Within r²SCAN, LaY₂Ni₄Ga₂ in C2/m, #12 is found to have an electrons per atom (filled shells, La 5d) of 2.2, a band centre from the Fermi level (filled shells, La 5d) of -2.50 eV, an electrons per atom (filled shells, La 4f) of 0.2, a band centre from the Fermi level (filled shells, La 4f) of -1.82 eV, an electrons per atom (filled shells, Y 4d) of 2.1 and a band centre from the Fermi level (filled shells, Y 4d) of -2.19 eV.
Within r²SCAN, Ce2PaUN4 in P2/m is found to have a states at Fermi level with spin-orbit coupling of 0.59 per eV per atom.
Within r²SCAN, Pd₁₄PtSe in Amm2, #38 is found to have a field gradient Vzz (Se) of 7.37 ×10²¹ V/m² and a field gradient's asymmetry (Se) of 0.09.
Within r²SCAN, Ag₇Zn₄Al in C2/m, #12 is found to have a states at the Fermi level of 0.24 per eV per atom.
Within r²SCAN+rVV10, Y₄SbP₂ in Cmcm, #63 is found to have a volume of 25.8 Å³ per atom.
Ca(OH)2 in C2/c was studied in r²SCAN, where its bulk modulus equals 56 GPa. As measured, Ca(OH)2 (P-3m1) has a bulk modulus of 32.2 GPa (single crystal, Brillouin scattering).
Within HSE, Na₃CdIn₃Br₈ in R-3m, #166 is found to have a theoretical least direct gap of 3.43 eV and a theoretical band gap with spin-orbit coupling of 2.85 eV.
Hf₄ZnGaN₂ in P-6m2, #187 was studied in r²SCAN, where its bulk modulus equals 163 GPa.
Within r²SCAN+rVV10 shifted to the HSE06 gap, C₂H₈AgN₂O₄Re in P-1, #2 is found to have an onset of direct absorption at 1 per μm of 4.01 eV, a theoretical onset above band gap of 0.13 eV, an onset of direct absorption at 10 per μm of 5.40 eV, a direct absorption at 589 nm of 0.00 per μm and an efficiency of an ideal solar cell 0.5 μm thick by direct absorption of 0.0 %.
La₃ONTe₂ in Pnma, #62 was studied in r²SCAN+rVV10, where its field gradient Vzz (O) equals -0.62 ×10²¹ V/m², its field gradient's asymmetry (O) equals 0.60, its quadrupole coupling size (O) equals 0.381 MHz, its highest NQR line (O) equals 0.108 MHz, its field gradient Vzz (N) equals -1.48 ×10²¹ V/m² and its field gradient's asymmetry (N) equals 0.32.
CaMnF₆ in C2/m, #12 was studied in r²SCAN+U, where its mean spins with what they induce (Mn) equals 3 μB.
Within r²SCAN, Ca₆SnGe₂ in Immm, #71 is found to have a states at Fermi level with spin-orbit coupling of 0.20 per eV per atom.